| compound | symmetry | case | method | remark | result | experiment |
|---|---|---|---|---|---|---|
| B$_{5}$N$_{3}$As$_{2}$ | R3m, rhombohedral | neutral nitrogen-site vacancy (V$_{N}$) (site 3 of 3), 40-atom supercell | GFN1-xTB (tight binding) | - | electronic density of states near the Fermi level (within about 0.4 eV) 0.058 states/eV per atom | - |
| MgCdZn$_{6}$O$_{8}$ | Cm, monoclinic | - | DFT (PBEsol) | - | lattice constant a 10.53 angstrom; cell parameter along the b axis 6.555 angstrom; unit cell dimension c 7.734 angstrom | - |
| CoZn(10-10) surface | P6$_{3}$/mmc, hexagonal | slab thickness = 6.8 Å | WC | - | calculated bandgap 0.00 eV | - |
| WSSe | Pm, monoclinic | two-dimensional crystal, thickness of 2 layers | PBE0@PBE | doubtful | electron affinity 3.14 eV | - |
| monoclinic Cr$_{3}$Te$_{4}$(110) surface | - | slab thickness = 7.5 Å | DFT (PBEsol) | - | electronic density of states near the Fermi level (within about 0.2 eV) 0.378 states/eV per atom; spin polarization ratio near the Fermi energy 99.69 %; max. atomic spin moment m$_{s}$ 3.229 μ_B | - |
| Cr$_{2}$SbTe(11-20) surface | P-6m2, hexagonal | slab thickness = 8.0 Å | DFT (PBEsol) | - | mean nearest-neighbour distance 2.666 angstrom; film thickness (nucleus to nucleus) 6.417 angstrom; shortest interatomic contact 2.633 angstrom | - |
| Al5PAs4 | Imm2 | - | DFT (PBE) | - | lowest zone-centre optic mode frequency (negative when imaginary) 77.48 cm⁻¹ | - |
| TaIrSi(010) surface | Pnma, orthorhombic | slab thickness = 5.7 Å | optB88-vdW | - | electronic density of states near the Fermi level (within about 0.2 eV) 0.668 states/eV per atom | - |
| Y$_{3}$Ag$_{2}$AuMg$_{3}$ | Amm2, orthorhombic | - | DFT (PBEsol) | - | ΔE$_{f}$ -0.24 eV/atom | - |
| Fe$_{4}$SiGeO$_{8}$ | F-43m, cubic | - | DFT (LDA) | - | magnetization M 1.14 μ_B/atom | - |
| TaNbC2 | R-3m | (11-20) surface, 6.2 Å film | SevenNet-l3i5 (machine-learned potential) | - | surface energy 2.47 J m⁻² | - |
| YScN2 | P4/mmm | (110) surface, 4.7 Å film | DFT (LDA) | - | calculated bandgap 0.32 eV | - |
| Mo$_{3}$Se$_{2}$STe$_{3}$ | - | two-dimensional crystal | HSE06@PBE | - | calculated bandgap 1.76 eV | - |
| InGaAl2N4 | P-42m | Sn substituting for In, 1 in 4 | DFT (PBE) | doubtful | total magnetic moment per cell 0.000 μ_B; max. atomic spin moment m$_{s}$ 0.000 μ_B | - |
| orthorhombic GeS | Pnma, orthorhombic | - | PBE0@PBE | - | calculated smallest direct gap 2.415 eV | smallest direct gap 1.59 eV (single crystal, 295 K, photoreflectance) |
| Nb$_{5}$CN$_{4}$(110) surface | I4/m, tetragonal | slab thickness = 4.9 Å | DFT (PBEsol) | - | electronic density of states near the Fermi level (within about 0.2 eV) 0.497 states/eV per atom | - |